DFT results

formula & symmetry & case & method & remark & result & measured \\
\hline
D019 V$_{3}$Sn & P6$_{3}$/mmc & - & r2SCAN & - & a 5.619 Å; c 4.506 Å; mass density 7.320 g/cm3; average nearest-neighbour interatomic distance 2.599 Å; shortest bond length from Sn to its first coordination sphere 2.814 Å; maximum first-shell bond length around tin 2.874 Å & a = 5.694, c = 4.555 Å (diffraction) \\
tetragonal ordered Cd$_{0.25}$Hg$_{0.5}$Zn$_{0.25}$Te & P$\bar{4}$m2 & - & PET-MAD-S 1.6+D3(BJ) (machine-learned potential) & - & enthalpy of formation -0.36 eV/atom & - \\
trigonal Al$_{3}$LuSc$_{2}$O$_{9}$ & P3m1 & - & PBEsol & - & enthalpy of formation -3.08 eV/atom & - \\
orthorhombic BaYb$_{2}$NiO$_{5}$ & Immm & uniaxially strained by +1.5% along [001] & HSE06 & - & maximum first-shell bond length around nickel 1.854 Å; mean lateral strain ε$_{lat}$ -0.394 % & - \\
hexagonal RbCdCO$_{3}$H & P$\bar{6}$m2 & in the KCdCO$_{3}$H lattice & r2SCAN & doubtful & harmonic mean of the directional hole effective masses 3.852 mₑ & - \\
FeRuPt4Ni4 & P4mm & +0.75% biaxial strain in the (110) plane & PBEsol & - & a 2.676 Å; c 17.94 Å; mass density 15.15 g/cm3; average nearest-neighbour interatomic distance 2.571 Å; shortest bond length from Ru to its first coordination sphere 2.676 Å; maximum first-shell bond length around ruthenium 2.705 Å & - \\
orthorhombic Ag$_{5}$PO$_{4}$F$_{2}$ & Amm2 & uniaxially strained by +1.5% along [100] & PBEsol & - & average volume per atom 13.6 A^3/atom & - \\
ZrSi3C4 & Amm2 & - & r2SCAN & - & average volume per atom 11.8 A^3/atom & - \\